When the (10-10) surface of OsIr3 (space group P63/mmc) is calculated with r²SCAN, the surface energy is 2.69 J/m².

When Hf4AsN4Te (space group P-6m2) is calculated with r²SCAN, the resistivity times mean free path is 36.8 10⁻¹⁶ Ω m², the resistivity times mean free path, along the best axis is 24.5 10⁻¹⁶ Ω m² and the spin polarisation of the current, negative for the minority spin is 0.00 %.

We ran r²SCAN on the (110) face of Rb3BiO3 (space group P213) and found that its ionization potential is 3.88 eV.

We ran r²SCAN on BaCdTe2 (space group Pnma) and found that its shear modulus is 14 GPa and its Young's modulus is 36 GPa.

We ran r2SCAN+U on ThV2O7 (space group Pmmn) and found that its volume is 17.6 Å³ per atom. When ThV2O7 (Pna21) is measured, the volume is 14.23 Å³/atom (293 K, diffraction).

We ran r2SCAN+rVV10 on Mg2Mo3O8 (space group P63mc) and found that its shear modulus is 84 GPa and its Young's modulus is 219 GPa.

We ran r²SCAN on BP (boron phosphide) (space group P63mc) and found that its energy of formation is -0.48 eV per atom. As measured, BP (F-43m) has a formation enthalpy of -115 kJ/mol (give or take 0.024, from β-rhombohedral boron and white phosphorus, at 298 K, by fluorine combustion calorimetry).

We ran r2SCAN+rVV10 on Na3Mo3Sb2As (space group P21/m) (no spin) and found that its energy of formation is -0.26 eV per atom.

We ran r²SCAN on the (110) face of AgCd2InSe4 (space group I-42m) and found that its surface energy is 0.36 J/m².

We ran r²SCAN on PtAu2 (space group P-3m1) and found that its net moment is 0.00 μB per atom.

When trigonal potassium hexafluorogermanate is calculated with r²SCAN, the hole self-trapping energy is 1.75 eV, the depth of the self-trapped hole's level is 4.30 eV and the hole hopping barrier is 0.00 eV.

When Y12Co35PtB24 (space group Cmmm) is calculated with r²SCAN, the volume is 10.8 Å³ per atom.